Computed values

1. rock-salt yttrium monosulfide (space group Fm-3m): DFT (PBEsol) (remark: doubtful) phonon-limited resistivity at 300 K 19.5 μΩ cm
2. Zn2STe (space group P-4m2), +1.5% biaxial strain in the (001) plane: LAK energy relative to the unstrained cell 3.292 meV/atom, mean in-plane stress, positive in tension 1.579 GPa
3. rhombohedral LiNCO (space group R3m): DFT (PBE) calculated band gap 4.82 eV
4. rhombohedral B2AsSb (space group R3m): HSE06@PBE calculated smallest direct gap 2.139 eV
5. tetragonal platinum monosulfide: TPSS calculated band gap 0.62 eV; vs lab value: optical gap = 0.8 eV (tetragonal, B17, polycrystal)
6. zinc-blende GaP (space group F-43m), +0.8% biaxial strain in the (001) plane: DFT (PBE) mean electron mass 0.32 m_e; vs lab value: GaP (F-43m): electron mass = 0.25 m_e (n-type, cyclotron mass, B along [100], pulsed-field cyclotron resonance)
7. hcp Re (space group P63/mmc): DFT (PBE) (remark: without LO-TO splitting) top optical phonon 112 cm-1
8. cubic AuLi3 (space group Fm-3m), +3% strain along the [001] axis, no transverse cell relaxation: DFT (PBEsol) (remark: doubtful: the differences between the cells may be largely numerical noise or rounding) resistivity times mean free path, ρλ (mean over directions) 12.33 10⁻¹⁶ Ω m², resistivity times mean free path, ρλ (in the basal plane) 12.29 10⁻¹⁶ Ω m², resistivity times mean free path, ρλ (along c) 12.42 10⁻¹⁶ Ω m²
9. hexagonal LiO (space group P63/mmc), +1.5% biaxial strain in the (11-20) plane: HSE06@PBE calculated band gap 4.31 eV; vs lab value: unstrained LiO (P63/mmc): optical gap = 3.0 eV (powder, 295 K, UV/Vis diffuse reflectance)
10. BPS4 (space group I-4): DFT (PBEsol) volume 18.5 Å³/atom; vs lab value: BPS4 (I222): volume = 22.15 Å³/atom (diffraction)
11. rhombohedral ordered Sc0.5In0.5N (space group R3m), +2.25% strain along the [11-20] axis, no transverse cell relaxation: DFT (PBEsol) calculated band gap 1.15 eV
12. tetragonal Al4CuRu (space group I422): r2SCAN meta-GGA resistivity times mean free path, ρλ (along c) 16.47 10⁻¹⁶ Ω m²
13. inverse perovskite AlSc3C: DFT (PBEsol) density 3.230 g/cm³, mean distance to the nearest neighbour 2.421 Å, lattice constant a 4.471 Å, mean distance from the Sc site to its 2 nearest neighbours 2.236 Å; vs lab value: a = 4.48 Å (perovskite)
14. Ti2MoRu (space group P4/mmm): r2SCAN meta-GGA volume 15.0 Å³/atom
15. zinc-blende Sn0.5Ge0.5, (001)-plane biaxial strain: +1.6%, cell clamped out of plane: DFT (PBE) density of states within about 0.2 eV of the Fermi level 0.072 states/eV per atom, energy relative to the unstrained cell 4.728 meV/atom, mean in-plane stress, positive in tension 1.537 GPa
16. B2 RuZr (space group Pm-3m): DFT (PBEsol) bulk modulus 200 GPa
17. mixed-valence perovskite AuCsBr3: DFT (PBEsol) mean electron mass 0.12 m_e
18. tetragonal diplatinum silicide (Pt2Si) (space group I4/mmm), under biaxial strain of -3% in the (001) plane: DFT (PBEsol) volume 14.9 Å³/atom; vs lab value: unstrained Pt2Si (I4/mmm): volume = 15.49 Å³/atom (diffraction)
19. TiTaNb2 (space group Fm-3m): r2SCAN+SOC calculated band gap 0.00 eV
20. cubic aluminum antimonide (AlSb) (space group F-43m), external pressure of 4 GPa: r2SCAN meta-GGA calculated band gap 1.43 eV; vs lab value: AlSb (F-43m) at ambient pressure: band gap = 1.6 eV (300 K)
21. rock-salt scandium mononitride, under biaxial strain of -3.6% in the (001) plane: AM05 density of states within about 0.2 eV of the Fermi level 0.039 states/eV per atom, energy relative to the unstrained cell 50.16 meV/atom, mean in-plane stress, positive in tension -21.53 GPa
22. cubic Zn3NSb (space group Pm-3m): DFT (PBEsol) volume 15.1 Å³/atom
23. K4HI3 (space group Pm-3m): AM05 shear modulus (Hill average) 6.00 GPa, Young's modulus (Hill average) 15.25 GPa, highest zone-centre vibration of the computed cell 230.5 cm⁻¹, Poisson's ratio (Hill average) 0.271, longitudinal speed of sound in a polycrystal 2.692 km/s, transverse speed of sound in a polycrystal 1.509 km/s
24. trigonal ordered Ga0.5Al0.5As (space group P3m1): DFT (PBEsol) lowest optical phonon at the zone centre (negative if imaginary) 59.87 cm⁻¹, mean lattice thermal conductivity at 300 K 31.73 W/(m K), lattice thermal conductivity across the c axis at 300 K 34.43 W/(m K), mean lattice thermal conductivity at 300 K with a single isotope of each element 32.13 W/(m K); vs lab value: Ga0.5Al0.5As (alloy, F-43m): thermal conductivity = 11 W/(m K) (alloy)